We ran DFT-r2SCAN on hcp Ag (P63/mmc) (+2.4% biaxial strain in the (10-10) plane) and found that its lowest optical phonon frequency at Γ (imaginary shown as negative) is 56.55 cm^-1.

When LiAg3H4F8 (R-3m) (at 6 GPa) is calculated with DFT (LDA), the volume per atom is 10.6 A^3/atom.

We ran MACE-MPA-0 (machine-learned potential) on Pb$_6$SnSe$_7$ (lead tin selenide) (I4/mmm) (-1% uniaxial strain along [001]) and found that its strain energy is 0.910 meV atom⁻¹ and its uniaxial stress (tension positive) is -0.998 GPa.

We ran PET-MAD-S 1.6 (machine-learned potential) on ScInN$_2$ (scandium indium nitride) (R$\bar{3}$m) (+1.5% uniaxial strain along [0001]) and found that its volume per atom is 12.0 A^3/atom.

When Ge$_4$NF$_4$Cl (Cm) is calculated with HSE06@PBE, the calculated band gap is 3.56 eV.

We ran DFT-r2SCAN on TiSiO4 (Cc) (remark: doubtful) and found that its hole eff. mass (directional harmonic avg.) is 1.649 mₑ.

We ran DFT-PBE on TlAlF$_4$ (thallium aluminum fluoride) (I4/mcm) and found that its calculated band gap is 4.19 eV.

When the Ni-Au-Cu-Sn compound Ni$_2$AuCuSn$_4$ (P2/m) is calculated with WC, the electronic density of states near the Fermi level (within about 0.2 eV) is 0.440 states/eV per atom.

When 2H-WSe$_2$ (P6$_3$/mmc) (at 6 GPa) is calculated with optB88-vdW, the lowest optical phonon frequency at Γ (imaginary shown as negative) is 37.85 cm^-1.

When Ti$_2$N$_2$O (Cmc2$_1$) (-3% uniaxial strain along [100]) is calculated with PET-OMat-S (machine-learned potential), the volume per atom is 16.5 A^3/atom.

When TaW$_2$CN$_2$ (Amm2) is calculated with DFT-r2SCAN, the electronic density of states near the Fermi level (within about 0.2 eV) is 0.318 states/eV per atom.

We ran PET-OMat-S (machine-learned potential) on a nanosheet of WMoS$_2$Se$_2$ and found that its ΔH$_f$ is -0.74 eV per atom.

We ran DFT-r2SCAN on the Au-In compound AuIn$_4$ (Ccce) and found that its electronic density of states near the Fermi level (within about 0.2 eV) is 0.376 states/eV per atom.

When cubic Na$_3$SbS$_4$ is calculated with DFT-PBEsol, the ΔH$_f$ is -0.78 eV per atom.

When CuScSSe (Pmm2) is calculated with HSE03, the calculated band gap is 1.97 eV.

When Ti$_4$WC$_5$ (titanium tungsten carbide) (R$\bar{3}$m) is calculated with DFT-PBEsol, the ΔH$_f$ is -0.76 eV per atom.

When unstrained BN (hexagonal, P63/mmc) is measured, the highest zone-centre phonon is 1370 cm⁻¹ (Lorentz oscillator parameters from literature infrared data). When BN (P$\bar{6}$m2) (+4.5% biaxial strain in the (0001) plane, other dimensions held) is calculated with vdW-DF (remark: without LO-TO splitting), the highest phonon wavenumber at q = 0 (without LO–TO splitting) is 1117 cm^-1.

When HfSnS2Se2 (P3m1) is calculated with GLLB-SC, the m$_e$* is 0.51 mₑ.

We ran DFT-PBEsol on SnSi$_2$O$_6$ (C2) (-0.8% biaxial strain in the (001) plane) and found that its lattice constant a is 9.125 angstrom, its b is 4.831 angstrom, its lattice constant c is 5.705 angstrom, its ρ$_{calc}$ is 3.577 g/cc, its average nearest-neighbour interatomic distance is 1.662 angstrom and its smallest first-neighbour distance of silicon is 1.623 angstrom.

When PbSnO$_3$ (lead tin oxide) (P4mm) is calculated with DFT (LDA), the ΔH$_f$ is -1.70 eV per atom.

We ran DFT-PBEsol on In$_2$Al$_3$NP$_4$ (Cm) (+2% biaxial strain in the (010) plane) and found that its distance from N to its farthest first-shell neighbor is 2.239 angstrom and its out-of-plane strain normal to (010) is -1.215 %.

When a nanosheet of ZrSSe is calculated with DFT-PBE, the electron affinity χ is 5.16 eV.

When the Y-Cd compound YCd$_3$ (Fm$\bar{3}$m) (at 1 GPa) is calculated with DFT (LDA), the electronic density of states near the Fermi level (within about 0.2 eV) is 0.305 states/eV per atom and the Fermi velocity averaged over the Fermi surface is 8.593 10⁵ m/s.

We ran DFT-PBEsol on ZrTi$_3$Si$_3$Ge (Pm) (on the lattice of NbTi3Si3Ge) and found that its average nearest-neighbour interatomic distance is 2.509 angstrom and its average of the 12 shortest interatomic distances from the Zr site is 2.847 angstrom.